DFT results

With GGA-PBEsol, we obtain for PdFePt<sub>3</sub>Ni<sub>3</sub> (P-4m2) a magnetic moment of 0.80 μB per atom.
With GGA-PBEsol, we obtain for alpha-Sr2VO4 (I4/mmm) (remark: doubtful) a volume of 12.9 Å³ per atom. When Sr2VO4 (I4/mmm) is measured, the volume is 13.22 Å³/atom (diffraction).